Computed values

## Mg2CdZnO4 (space group P3m1, #156), +2.25% shear strain between [1-100] and [0001]
MACE-MPA-0 (machine-learned potential) results
E(ε) − E(0): 0.617 meV per atom
shearing stress: 0.664 GPa

## V2O3 (space group R-3m, #166), at 2 GPa
PET-OMAD-S (machine-learned potential) results
cell volume per atom: 17.2 Å3/atom
measured: V2O3 (R-3c) at ambient pressure: volume = 9.86 Å³/atom (diffraction)

## t-Se, -1.2% biaxial strain in the (0001) plane
LDA results
cell volume per atom: 22.4 Å3/atom
measured: unstrained Se (P3121): volume = 26.10 Å³/atom (diffraction)

## NiCu2Zn (space group P4/mmm), +1% biaxial strain in the (001) plane
PBEsol results
cell volume per atom: 11.5 Å3/atom
measured: unstrained NiCu2Zn (P4/mmm): volume = 12.01 Å³/atom (diffraction)

## ordered Ga0.5Al0.5Sb (space group P-4m2, #115)
AM05 results
G_VRH: 31.49 GPa
Hill Young's modulus EH: 78.67 GPa
elastic modulus C11: 99.48 GPa
elastic modulus C12: 19.85 GPa
elastic modulus C13: 37.43 GPa

## SnSi3C2Ge2 (space group Pm)
LDA results
remark: doubtful: the k-mesh, or the interpolation on it, may be too coarse
near-Fermi-level density of states (DOS, window half-width ≈ 0.2 eV): 0.229 states/eV per atom

## rock-salt HfN (space group Fm-3m), -1.5% biaxial strain in the (001) plane
r2SCAN results
cell volume per atom: 11.2 Å3/atom
measured: unstrained HfN (Fm-3m): volume = 11.53 Å³/atom (diffraction)

## VAsBr (space group Cmmm, #65)
r2SCAN results
magnetic moment per atom: 0.09 μB/atom

## SnSi2Ge3 (space group Imm2, #44)
GLLB-SC results
average electron effective mass: 0.27 mₑ

## CaMg2Sb2 (space group P-3m1, #164)
r2SCAN results
average electron effective mass: 0.31 mₑ

## LiAgNiTe2 (space group C2/m, #12)
PET-OMat-S (machine-learned potential) results
lowest optical-branch frequency at the BZ center (negative for an imaginary mode): -143.3 1/cm

## ScInGaN3 (space group P3m1, #156)
PET-MAD-S 1.6 (machine-learned potential) results
cell volume per atom: 13.8 Å3/atom

## ordered Hf0.5Ti0.5W2 (space group F-43m, #216), +4.5% shear strain between [001] and [110]
r2SCAN results
near-Fermi-level density of states (DOS, window half-width ≈ 0.2 eV): 0.385 states/eV per atom
E(ε) − E(0): 11.90 meV per atom
shearing stress: 4.867 GPa

## 4H-SiC, -2.4% biaxial strain in the (0001) plane
non-SCC DFTB (tight binding) results
lowest optical-branch frequency at the BZ center (negative for an imaginary mode): 208.0 1/cm

## ordered Hf0.5Zr0.5N (space group P-6m2, #187)
PBEsol results
near-Fermi-level density of states (DOS, window half-width ≈ 0.2 eV): 0.259 states/eV per atom

## ordered Mg0.5Zn0.5Te (space group Pmn21, #31)
LDA results
remark: doubtful: it includes the strain energy of another functional's geometry
ΔHf: -0.57 eV per atom

## ZnNi2O4 (space group Fd-3m)
LDA results
near-Fermi-level density of states (DOS, window half-width ≈ 0.4 eV): 0.615 states/eV per atom
spin polarisation near the Fermi level: 63.41 %
maximum site-projected spin moment: 0.693 μB

## TiSi3O8 (space group P3m1, #156), +3% biaxial strain in the (10-10) plane
r2SCAN results
cell parameter along the c axis: 9.225 Å
D_calc: 1.884 g/cm3
average nearest-neighbour interatomic distance: 1.637 Å
smallest first-neighbour distance of titanium: 1.771 Å
longest Ti bond length in the first coordination shell: 1.863 Å
lattice strain Δd/d0 of the (10-10) planes: -3.159 %

## Ba2SrZr3O9 (space group P-3m1, #164)
MACE-MPA-0 (machine-learned potential) results
G_VRH: 84.45 GPa
Hill Young's modulus EH: 213.7 GPa
Poisson's ratio from the Hill-averaged bulk and shear moduli: 0.265
polycrystalline longitudinal sound velocity: 6.822 km/s
transverse acoustic velocity vT in polycrystalline form: 3.857 km/s
elastic-constant Debye temperature TD: 515.5 K

## LiGaCl4 (space group C2/m, #12)
MACE-MPA-0+D3(BJ) (machine-learned potential) results
ΔHf: -1.54 eV per atom

## ilmenite-type ZnSiO3 (space group R-3, #148), -1.5% uniaxial strain along [1-100]
MACE-MPA-0 (machine-learned potential) results
cell volume per atom: 9.3 Å3/atom
measured: unstrained ZnSiO3 (C2/c): volume = 11.05 Å³/atom (diffraction)

## HfS2 (space group Fm-3m, #225)
LDA results
D_calc: 7.095 g/cm3
average nearest-neighbour interatomic distance: 2.642 Å
cell length a: 6.101 Å
S-site bond length averaged over the 4 nearest neighbours: 2.642 Å
measured: HfS2 (P-3m1): density = 6.18 g/cm³ (pycnometry)

## Sr4Bi2O (space group I4/mmm)
PBE results
G_VRH: 25.14 GPa
Hill Young's modulus EH: 61.81 GPa
elastic modulus C11: 78.17 GPa
elastic modulus C12: 19.31 GPa
elastic modulus C13: 20.66 GPa

## TaW2MoP4 (space group Amm2)
PET-OMat-S (machine-learned potential) results
compression modulus: 213 GPa

## cuprite Cu2O, +1.5% shear strain between [001] and [110]
r2SCAN+D4 results
calculated bandgap: 0.68 eV
measured: unstrained Cu2O (Pn-3m): band gap = 2.0 eV (0 K)

## Al5BN3Sb3 (space group Cm, #8), at 3 GPa
rSCAN results
near-Fermi-level density of states (DOS, window half-width ≈ 0.4 eV): 0.188 states/eV per atom

## MgPbAl4O8 (space group F-43m), on the lattice of MgCdAl4O8
PBEsol results
Poisson's ratio from the Hill-averaged bulk and shear moduli: 0.411
polycrystalline longitudinal sound velocity: 7.077 km/s
transverse acoustic velocity vT in polycrystalline form: 2.749 km/s
elastic-constant Debye temperature TD: 429.8 K

## GaS (space group R-3m, #166), -3% uniaxial strain along [1-100]
HSE06@PBE results
calculated bandgap: 2.21 eV
measured: GaS (3-layer polytype, R-3m): band gap = 2.55 eV (film, room-temperature photoluminescence)

## SnPb2Si3Ge6 (space group P31m, #157), -2.4% biaxial strain in the (0001) plane
PBEsol results
cell volume per atom: 24.6 Å3/atom

## YScAlN3 (space group Imm2, #44), +1.2% uniaxial strain along [001]
PBEsol results
orientationally averaged effective hole mass (harmonic average): 0.386 mₑ
E(ε) − E(0): 1.795 meV per atom
σ_uniaxial (tensile > 0): 4.274 GPa

## Ni2B (space group I4/mcm, #140)
LDA results
near-Fermi-level density of states (DOS, window half-width ≈ 0.2 eV): 0.600 states/eV per atom

## WNbSe4 (space group P-3m1)
GFN1-xTB (tight binding) results
cell volume per atom: 18.3 Å3/atom